crystal  space group  system  theory  remark  volume [Å³/atom]  lab value
HfTa4NbC6  P3m1  uniaxially strained by +1.2% along [11-20]  PBEsol  -  11.2  -
In3GaAl2N6  P3m1  -  PET-OMAD-S (machine-learned potential)  -  13.1  -
NaMg14Nb  P-6m2  -1.5% (11-20) biaxial strain  PBEsol  -  21.9  -
YGaAl2O6  R32  R32 ordered phase, 0% dissimilar pairs  PBE  -  10.5  -
NaV2O5  Pmmn  -  PBEsol  -  12.2  volume 12.25 Å³/atom (295 K, diffraction)
Cd5MgS5Se  P3m1  under an applied pressure of 0.5 GPa  r²SCAN+rVV10  -  25.0  -
CSi7  Pm  -  PBEsol  -  17.2  -
ZnO  P6_3mc  -  r²SCAN  -  11.8  -
NiAl  R-3m  -  PBEsol  -  12.2  NiAl (Pm-3m): volume 11.96 Å³/atom (diffraction)
Al7P2As5  R3m  -1% biaxial strain in the (0001) plane  PBE  -  22.4  -
ordered W0.5Mo0.5Si2  Cmme  -  CHGNet 0.3.0 (machine-learned potential)  -  13.6  -
Ba2HfTiO6  Fm-3m  -  r²SCAN  doubtful: the cells may differ in a second way, such as a distortion that only some of them made, so their differences needn't come from the stated change  13.6  -
Na3AsS4  P-42_1c  under an applied pressure of 3 GPa  PET-OMAD-S (machine-learned potential)  -  19.5  -
Hf2ZrWC4  C2/m  -  r²SCAN  -  11.9  -
LuTi5  P6/mmm  -  PBE  -  20.1  -
W2Mo3N5  P-6m2  +0.8% uniaxial strain along [0001]  PBE  -  10.3  -
ordered Si0.5Ge0.5  P-3m1  +4.5% (0001) biaxial strain  revPBE  -  24.2  -
Hf2CrGa3  Pbcm  -  PBE  -  17.0  -
Mg2TiCrO6  P4/mmm  -  SevenNet-0 (machine-learned potential)  -  11.1  -
Mn2Fe2PdNi3  P4mm  uniaxially strained by +0.75% along [001]  PET-OMat-S (machine-learned potential)  -  12.4  -
Ru3Fe2Ge2Si  Pbam  -  PBE  -  13.2  -
Heusler Ni2CuSn  -  -  PBEsol  -  12.8  volume 13.05 Å³/atom (diffraction)
LaZn2Pt3  Cmmm  uniaxially strained by +0.8% along [010]  PBE  -  18.7  -
ZrPtGe  F-43m  -  PET-MAD-S 1.6 (machine-learned potential)  -  19.6  ZrPtGe (Pnma): volume 16.91 Å³/atom (295 K, diffraction)
W3MoS6Se2  P3m1  -  optB88-vdW  -  19.0  -
Pb4SnSe5  R-3m  -  PBEsol  -  28.0  -
K2TaVO6  P4/mmm  under an applied pressure of 4 GPa  vdW-DF-cx  -  11.7  -
RuRh2Al3  Cmmm  -  PBE  -  13.5  -
Rb3CrH6  I4/mmm  -  PBEsol  -  16.7  -
RhCo  P-3m1  uniaxially strained by -1% along [11-20]  SevenNet-0 (machine-learned potential)  -  12.7  -
ordered Ga0.5Al0.5P  R3m  -  SevenNet-0 (machine-learned potential)  -  20.9  -
Ni2PdSn  Fm-3m  -  r²SCAN  -  13.8  -